Simulation summary

- Cs2NiAs2 (#63): DFT-HSE06 calculated energy gap 1.55 eV
- Sr4CaO5 (#166): DFT-HSE06 calculated energy gap 4.83 eV
- BeAlBC2 (#10): DFT-HSE06 calculated energy gap 1.67 eV
- LiAlO2 (#122): r²SCANh calculated energy gap 6.86 eV
- RbNbSe2 (#194): HSE06+D3 calculated energy gap 1.35 eV
- KNbOF3 (#99): DFT-PBEsol calculated energy gap 0.97 eV
- LuSc(BO3)2 (#163): DFT-PBE calculated energy gap 4.49 eV
- spinel LiCrGeO4 (#74): DFT-HSE06 calculated energy gap 4.47 eV
- LaBi2Te2F2 (#166): r²SCAN+rVV10 calculated energy gap 0.32 eV
- MgGa2Te4 (#166): HSE06 with spin-orbit coupling calculated energy gap 0.33 eV
- LiAlP2O7 (#4): DFT-HSE06 calculated energy gap 7.70 eV
- LiBi3O4I2 (#38): DFT-HSE06 calculated energy gap 2.75 eV
- AgBr (#221): DFT-HSE06 calculated energy gap 0.43 eV; vs experimental value: AgBr (Fm-3m): band gap 2.5 eV (powder, UV-vis diffuse reflectance)
- zinc-blende BePo: DFT-HSE06 calculated energy gap 2.20 eV
- BaTiO3 (#194): DFT-HSE06 calculated energy gap 3.30 eV; vs experimental value: BaTiO3 (P4mm): band gap 3.23 eV
- Ba2ThP2 (#166): r²SCAN+rVV10 calculated energy gap 0.00 eV